Task: estimate the DFT-HSE06 result for Ga substituting for Cd (site 4 of 4) in Cd4Hg3S6Se (Cm) (25% Ga).
Answer: calculated largest eigenvalue gap in the neighborhood of the Fermi level 0.762 eV and calculated highest occupied to lowest unoccupied eigenvalue gap 0.000 eV

Q: What does SOGGA11 give for monoclinic Na2ScCrSe4 (P2/m)?
A: The calculated largest eigenvalue gap in the neighborhood of the Fermi level is 0.721 eV and the calculated highest occupied to lowest unoccupied eigenvalue gap is 0.721 eV.

Task: estimate the LDA+U result for K2Cr3O10 (P21/c).
Answer: calculated largest eigenvalue gap in the neighborhood of the Fermi level 2.086 eV and calculated highest occupied to lowest unoccupied eigenvalue gap 2.086 eV

Task: estimate the DFT-HSE06 result for Sn substituting for Ca in CaLa2RuO6 (P21/c) (1 in 4).
Answer: calculated largest eigenvalue gap in the neighborhood of the Fermi level 1.506 eV, calculated highest occupied to lowest unoccupied eigenvalue gap 1.506 eV, total spin magnetic moment of the cell 6 Bohr magnetons and largest local magnetic moment (spin contribution) 1.565 Bohr magnetons

Q: What does optPBE-vdW give for a neutral Va_Pb center (site 1 of 4) in rhombohedral Mg3Pb4S3Se4 (R3m) (42-atom host supercell)?
A: The calculated largest eigenvalue gap in the neighborhood of the Fermi level is 0.728 eV and the calculated highest occupied to lowest unoccupied eigenvalue gap is 0.000 eV.

Q: What does TASK give for AgBC4N4 (P-43m)?
A: The calculated largest eigenvalue gap in the neighborhood of the Fermi level is 4.768 eV and the calculated highest occupied to lowest unoccupied eigenvalue gap is 4.768 eV.

Task: estimate the r²SCAN+rVV10 result for an Al_Ni center in monoclinic La2NiPtO6 (C2/m) (1 in every 4 substituted) (remark: not the ground state).
Answer: calculated largest eigenvalue gap in the neighborhood of the Fermi level 1.342 eV and calculated highest occupied to lowest unoccupied eigenvalue gap 0.000 eV

Task: estimate the RS-DDH result for a Rh_Bi center in rhombohedral BiAlO3 (R3c) (1 in every 8 substituted).
Answer: calculated largest eigenvalue gap in the neighborhood of the Fermi level 3.486 eV and calculated highest occupied to lowest unoccupied eigenvalue gap 3.486 eV

Task: estimate the M08-HX result for a Br_Cl center in cubic Cs2NaUCl6 (Fm-3m) (1 in every 18 substituted).
Answer: calculated largest eigenvalue gap in the neighborhood of the Fermi level 4.520 eV, total spin magnetic moment of the cell 9 Bohr magnetons and largest local magnetic moment (spin contribution) 2.930 Bohr magnetons

Q: What does WC give for Cs substituting for K (site 1 of 2) in KSe (P-62m) (1 in 18)?
A: The calculated largest eigenvalue gap in the neighborhood of the Fermi level is 0.677 eV and the calculated highest occupied to lowest unoccupied eigenvalue gap is 0.677 eV.

Task: estimate the DFT-r2SCAN result for a neutral Al_i center in tetragonal ZnAl2Se4 (P-42m) (56-atom host supercell).
Answer: calculated largest eigenvalue gap in the neighborhood of the Fermi level 1.566 eV and calculated highest occupied to lowest unoccupied eigenvalue gap 0.000 eV
In the lab, undoped ZnAl2Se4 (I-4) shows a band gap of 3.5 eV (single crystal, 298 K).

Task: estimate the BEEF-vdW result for Fr2PdF4 (P4/mmm).
Answer: calculated largest eigenvalue gap in the neighborhood of the Fermi level 1.755 eV and calculated highest occupied to lowest unoccupied eigenvalue gap 1.755 eV

Q: What does DFT-r2SCAN give for monoclinic In2Al5P2As5 (Cm)?
A: The calculated largest eigenvalue gap in the neighborhood of the Fermi level is 1.399 eV and the calculated highest occupied to lowest unoccupied eigenvalue gap is 1.399 eV.

Task: estimate the r²SCAN+rVV10 result for a neutral Cu_i center in tetragonal TiV2MoO10 (P4) (28-atom host supercell).
Answer: calculated largest eigenvalue gap in the neighborhood of the Fermi level 0.487 eV and calculated highest occupied to lowest unoccupied eigenvalue gap 0.000 eV

Q: What does N12 give for a neutral Mg vacancy in SrMg2H6 (P4/mmm) (72-atom cell) (remark: doubtful: the moment doesn't fit the electron count, so bands are partly filled on this k-mesh)?
A: The calculated largest eigenvalue gap in the neighborhood of the Fermi level is 2.471 eV and the calculated highest occupied to lowest unoccupied eigenvalue gap is 0.000 eV.

Q: What does M06-SX give for orthorhombic MgSiN2 (Pna21)?
A: The calculated largest eigenvalue gap in the neighborhood of the Fermi level is 5.950 eV and the calculated highest occupied to lowest unoccupied eigenvalue gap is 5.950 eV.
In experiments on it, the band gap is 5.6 eV (X-ray emission and absorption).

Task: estimate the DFT (LDA) result for a La_Ba center in orthorhombic BaPbSn2O6 (Pmm2) (1 in every 4 substituted).
Answer: calculated largest eigenvalue gap in the neighborhood of the Fermi level 1.084 eV and calculated highest occupied to lowest unoccupied eigenvalue gap 0.000 eV

Q: What does DFT-r2SCAN give for Sc substituting for Zn in ZnAl2O4 spinel (Fd-3m) (1 in 8)?
A: The calculated largest eigenvalue gap in the neighborhood of the Fermi level is 4.771 eV and the calculated highest occupied to lowest unoccupied eigenvalue gap is 0.000 eV.

Task: estimate the DFT-r2SCAN result for a Ba_K center in orthorhombic K2Te3 (Pnma) (1 in every 16 substituted).
Answer: calculated largest eigenvalue gap in the neighborhood of the Fermi level 0.571 eV and calculated highest occupied to lowest unoccupied eigenvalue gap 0.000 eV

Task: estimate the rVV10 result for MoO3-II.
Answer: calculated largest eigenvalue gap in the neighborhood of the Fermi level 1.849 eV and calculated highest occupied to lowest unoccupied eigenvalue gap 1.849 eV
Measurements on MoO3 (orthorhombic layered, Pnma) find a band gap of 3.0 eV.

Q: What does DFT-HSE06 give for a neutral Va_O center (site 1 of 7) in triclinic Gd2CuS2Te2O14 (P-1) (42-atom host supercell) (remark: doubtful)?
A: The calculated largest eigenvalue gap in the neighborhood of the Fermi level is 3.865 eV.

Task: estimate the DFT-HSE06 result for a sheet of SnAs.
Answer: calculated largest eigenvalue gap in the neighborhood of the Fermi level 1.843 eV and calculated highest occupied to lowest unoccupied eigenvalue gap 1.843 eV

Q: What does GW (G0W0 from r²SCAN) give for a Br_O center in 2H-YCuO2 (1 in every 16 substituted) (remark: doubtful)?
A: The calculated largest eigenvalue gap in the neighborhood of the Fermi level is 1.180 eV.
In the lab, undoped YCuO2 (phase not stated) shows an optical gap of 3.5 eV.

Q: What does DFT-HSE06 give for Ag substituting for Cd in CdZn4SeTe4 (Cm) (1 in 5)?
A: The calculated largest eigenvalue gap in the neighborhood of the Fermi level is 1.916 eV and the calculated highest occupied to lowest unoccupied eigenvalue gap is 0.000 eV.

Task: estimate the PBEsol+SOC result for ZrO2 (P42/nmc).
Answer: calculated largest eigenvalue gap in the neighborhood of the Fermi level 3.967 eV and calculated highest occupied to lowest unoccupied eigenvalue gap 3.967 eV
Experimentally, it has a band gap of 5.8 eV (tetragonal).

Q: What does HSE12 give for Lu2O2Se (P63/mmc)?
A: The calculated largest eigenvalue gap in the neighborhood of the Fermi level is 3.292 eV and the calculated highest occupied to lowest unoccupied eigenvalue gap is 3.292 eV.

Q: What does DFT-HSE06 give for H2NiC2N4 (Pnnm)?
A: The calculated largest eigenvalue gap in the neighborhood of the Fermi level is 3.951 eV, the calculated highest occupied to lowest unoccupied eigenvalue gap is 3.951 eV and the largest local magnetic moment (spin contribution) is 1.702 Bohr magnetons.

Q: What does SOGGA give for tetragonal ordered CdS0.5Te0.5 (I-42d)?
A: The calculated largest eigenvalue gap in the neighborhood of the Fermi level is 0.622 eV and the calculated highest occupied to lowest unoccupied eigenvalue gap is 0.622 eV.

Q: What does DFT-HSE06 give for a neutral S_i center in tetragonal BaCuAsS4 (I-4) (28-atom host supercell)?
A: The calculated largest eigenvalue gap in the neighborhood of the Fermi level is 2.226 eV and the calculated highest occupied to lowest unoccupied eigenvalue gap is 2.226 eV.

Task: estimate the r²SCAN0 result for chalcopyrite AgGaSe2.
Answer: calculated largest eigenvalue gap in the neighborhood of the Fermi level 2.460 eV and calculated highest occupied to lowest unoccupied eigenvalue gap 2.460 eV
As measured, AgGaSe2 (I-42d) has a band gap of 1.7 eV (optical absorption edge).

Task: estimate the DFT-PBEsol result for a Cl_O center (site 1 of 3) in monoclinic La2HfO5 (C2/c) (dopant: Cl, 2.5%).
Answer: calculated largest eigenvalue gap in the neighborhood of the Fermi level 2.818 eV and calculated highest occupied to lowest unoccupied eigenvalue gap 0.271 eV

Task: estimate the DD-r²SCANH result for a Se_Cl center (site 2 of 3) in monoclinic YBiCl6 (C2) (1 in every 24 substituted) (remark: doubtful).
Answer: calculated largest eigenvalue gap in the neighborhood of the Fermi level 3.394 eV